First-principles data

## vanadium(V) oxide [#2], 6 GPa
PBEsol results
average volume per atom: 11.4 Å^3/atom
experimental value: V2O5 (Pmmn) at ambient pressure: volume 12.80 Å³/atom (292 K, diffraction)